| compound | symmetry | expt. | method | computed band gap [eV] |
|---|---|---|---|---|
| Al4Ni3Ge3 | #229 | - | r²SCAN | 0.00 |
| ScSrSiBO6 | #14 | - | DD-r2SCANH with spin-orbit coupling | 8.03 |
| BeCd4O5 | #29 | - | r²SCAN | 0.00 |
| SnAlCo2Fe2NbZr | #115 | - | r2SCAN+rVV10 | 0.00 |
| WIrAg2O6 | #146 | - | r²SCAN | 0.00 |
| Zr6NS8O33F9 | #1 | - | HSE | 2.92 |
| Ru5Ti2B3 | #62 | - | r²SCAN | 0.00 |
| Ag2Zn2O5 | #5 | - | r2SCAN+rVV10 | 0.00 |
| SrMg4O5 | Pmmn | - | r²SCAN | 2.98 |
| indium monoselenide | #84 | InSe (phase not stated): band gap 1.2 eV (direct, bulk) | r2SCAN+rVV10 | 1.54 |
| MoYN2 | #123 | - | r²SCAN | 0.00 |
| W4B | #47 | - | r²SCAN | 0.00 |
| WZnN2 | #160 | - | HSE | 1.09 |
| SrTeSe2 | #41 | - | G0W0 with spin-orbit coupling | 1.16 |
| magnesium aluminum oxide | #31 | - | DD-r2SCANH | 7.94 |
| yttrium zirconate | #2 | - | HSE | 4.97 |
| cubic double perovskite BYNO | - | band gap 3.8 eV (powder, diffuse reflectance) | DD-r2SCANH with spin-orbit coupling | 5.37 |
| Ru2Co15Lu2 | #166 | - | GGA-PBEsol | 0.00 |
| calcium silicofluoride | #148 | - | HSE | 10.16 |
| Ti2NaGe2NOF18 | #2 | - | HSE | 5.39 |
| Ge2SiS6 | Fdd2 | - | r2SCAN+rVV10 | 2.60 |
| ordered Mg0.5Zn0.5Te | #115 | - | HSE | 2.47 |
| GeSeS2 | #148 | - | HSE | 2.75 |
| bismuth trioxide | #19 | Bi2O3 (α, monoclinic, P21/c): band gap 2.8 eV | HSE | 2.76 |